| crystal | space group | case | functional | remark | result | experiment |
|---|---|---|---|---|---|---|
| monoclinic InGaAl₂AsSb₃ | Pm | - | PBEsol | - | longitudinal acoustic velocity (polycrystalline average) 4.243 km s⁻¹; S-wave velocity of the polycrystalline material 2.340 km s⁻¹; Debye temperature from elastic constants 253.8 K | - |
| Sc2AlN3 | Immm | - | HSE06 | - | computed bandgap 1.61 eV | - |
| monoclinic W₄Se₃Te₅ | Pm | antimony dopant on a tellurium site (site 4 of 5), 10% Sb doping | rev-vdW-DF2 | - | electronic density of states near the Fermi level (within about 0.4 eV) 0.328 states/eV per atom | - |
| tetragonal Co₂PtPdSi₂ | P4̄m2 | - | SevenNet-l3i5 (machine-learned potential) | - | stiffness matrix element C44 44.66 GPa; polycrystalline Poisson's ratio ν (Hill average) 0.361 | - |
| tetragonal MnAu₂ | I4/mmm | - | MACE-MPA-0 (machine-learned potential) | - | formation enthalpy -0.14 eV per atom | - |
| LiAg | - | (001) film, about 9 Å thick | PBEsol | doubtful | electronic density of states near the Fermi level (within about 0.2 eV) 0.271 states/eV per atom | - |
| ruthenium metal (Ru) | - | (0001) surface, 12.9 Å thick | PBEsol | - | work function Φ 5.29 eV | work function 5.4 eV ((0001) face) |
| AuCu3-type ScIn₃(111) slab | - | 10.3 Å thick | r²SCAN | - | work function Φ 4.17 eV | - |